At the DFT-LDA level, a two-dimensional crystal of silicon phosphide shows an IP of 6.11 eV. According to GGA-PBEsol, the (100) surface of Mg2AuGaSe4 (I-42m) (5.9 Å film) has an IP of 5.89 eV. According to HISS, the (010) surface of InGaPAs (Pmm2) (18.3 Å film) has an IP of 5.51 eV. According to HISS, the (11-20) surface plane of VBaF6 (R-3m, #166) (slab thickness = 11.1 Å) has an IP of 9.50 eV. According to HSE, a sheet of ZrSn4S10 has an IP of 7.33 eV. According to HSE12s, a two-dimensional crystal of Mo2WS5Te (Cm, #8) (2-layer stack) (remark: doubtful) has an IP of 4.72 eV. According to HSE, the (10-11) surface plane of hexagonal gadolinium oxysulfide (slab thickness = 5.9 Å) has an IP of 2.37 eV. According to r²SCAN, the (010) surface plane of SnPbSSe (P21/m, #11) (slab thickness = 4.2 Å) has an IP of 4.93 eV. According to r²SCAN, the (11-20) surface of Al2NP (R3m) (3.5 Å film) has an IP of 6.11 eV. At the WC level, the (11-20) surface plane of thallium bromide (P63/mmc, #194) (slab thickness = 11.2 Å) shows an IP of 5.20 eV. At the HSE06@PBE level, the (11-20) surface plane of germanium monosulfide (R3m, #160) (slab thickness = 11.3 Å) shows an IP of 5.07 eV. When GeS (orthorhombic (GeS-type, Pnma)) is measured, the ionisation energy is 5.7 eV (photoemission). According to HSE, the (100) surface of Cd4ZnS4Te (I-4m2) (6.2 Å film) has an IP of 5.58 eV.